Calculated properties

Formula  Symmetry  System  Functional  Remark  Result  measured
zinc-blende AlP  F-43m  -2% biaxial strain in the (001) plane  GFN1-xTB (tight binding)  -  volume 21.1 Å³ per atom  -
ordered Cd0.375Mg0.625S  P3m1  -  HSE06@PBE  -  calculated band gap 2.77 eV  -
wurtzite magnesium oxide  P63mc  (11-20)-plane biaxial strain: -1.5%  MACE-MPA-0 (machine-learned potential)  -  volume 11.9 Å³ per atom  unstrained MgO (Fm-3m): volume 9.31 Å³/atom (296 K, diffraction)
Ba2CaSn3O9  P4/mmm  -  DFT-PBE  -  calculated smallest direct gap 1.332 eV  -
MnZnS2  Cm  -  hybrid DFT (HSE06)  -  largest spin moment on one atom 4.352 μB  -
W3Mn3B4  Amm2  uniaxially strained by +3% along [001]  DFT-PBEsol  -  calculated band gap 0.00 eV  -
ordered MgS0.5Se0.5  R3m  -  PW91  -  elastic Debye temperature 294.5 K  -
Li8VO6  R-3  -  TPSS  -  net magnetic moment 0.07 μB per atom  -
CdCu3O4  Pm  (001)-plane biaxial strain: +2.4%  DFT-PBEsol  -  longest distance from O to its first shell of neighbours 2.192 Å; strain normal to the (001) plane -3.553 %  -
ordered W0.25Mo0.75S2  Pmm2  biaxially strained by +3% in the (010) plane, cell otherwise fixed  rev-vdW-DF2  -  hole mass (harmonic mean over directions) 0.678 m_e; energy relative to the unstrained cell 25.88 meV/atom; mean in-plane stress, positive in tension 7.501 GPa  -
ordered AlSe0.5S0.5  R3m  -  DFT (LDA)  -  formation energy -0.81 eV per atom  -
LiV2O4  Fd-3m  -  DFT (r2SCAN)  -  volume 10.0 Å³ per atom  volume 10.00 Å³/atom (295 K, diffraction)
VW2MoSi8  P4/mmm  -  PET-OMat-S (machine-learned potential)  -  bulk modulus 199 GPa  -
WTiO4  I-4m2  -  DFT-PBEsol  -  lattice constant a 3.903 Å; lattice constant c 8.536 Å; density 7.551 g/cm³; mean distance to the nearest neighbour 1.953 Å; shortest distance from Ti to its first shell of neighbours 1.954 Å; longest distance from Ti to its first shell of neighbours 2.091 Å  -
Sn2Si3C5  R3m  -  DFT-PBEsol  -  density 4.905 g/cm³; mean distance to the nearest neighbour 1.836 Å; lattice constant a 3.261 Å; lattice constant c 42.08 Å; mean distance from the Sn site to its first shell of neighbours 2.122 Å  -
ordered W0.75Mo0.25O2  P-6m2  -  PBE0@PBE  -  calculated band gap 1.71 eV  -
Ga2AlP3  P3m1  using the Ga2AlAs3 cell parameters  DFT-PBE  without LO-TO splitting  highest zone-center phonon frequency 371 cm⁻¹  -
In2AlAs2Sb  Imm2  -  DFT (r2SCAN)  -  formation energy -0.36 eV per atom  -
EuGa4  I4/mmm  biaxially strained by +4.5% in the (001) plane, cell otherwise fixed  LDA (VWN)  doubtful  density of states within about 0.2 eV of the Fermi level 0.437 states/eV per atom; spin polarisation near the Fermi level 26.82 %  -
TaVO5  Pm  -  DFT-PBE  -  lattice constant a 3.839 Å; lattice constant b 3.679 Å; lattice constant c 6.583 Å; density 5.735 g/cm³; mean distance to the nearest neighbour 1.827 Å; β of the conventional cell 103.7 °  -
trigonal BaSi2  P-3m1  -  DFT-PBE  -  density 4.166 g/cm³; mean distance to the nearest neighbour 2.739 Å; lattice constant a 4.079 Å; lattice constant c 5.354 Å; shortest distance from Ba to another atom 3.322 Å  density 4.26 g/cm³ (high-pressure form, EuGe2 type), a = 4.047, c = 5.33 Å (high-pressure form, EuGe2 type, X-ray diffraction)
PbCu2O3  Cmmm  -  PET-OMat-S (machine-learned potential)  -  shear modulus (Hill average) 37.39 GPa; Young's modulus (Hill average) 99.64 GPa; Poisson's ratio (Hill average) 0.333; longitudinal speed of sound in a polycrystal 4.447 km/s; transverse speed of sound in a polycrystal 2.227 km/s; elastic Debye temperature 308.3 K  -
ordered LaGa0.5Al0.5S3  C2/m  -  DFT-PBE  -  hole mass (harmonic mean over directions) 0.507 m_e  -
Li2HfMoO6  R3  biaxially strained by +1.6% in the (0001) plane, cell otherwise fixed  DFT-PBEsol  -  mean distance to the nearest neighbour 1.946 Å; shortest distance from O to its first shell of neighbours 1.830 Å; longest distance from O to its first shell of neighbours 2.112 Å  -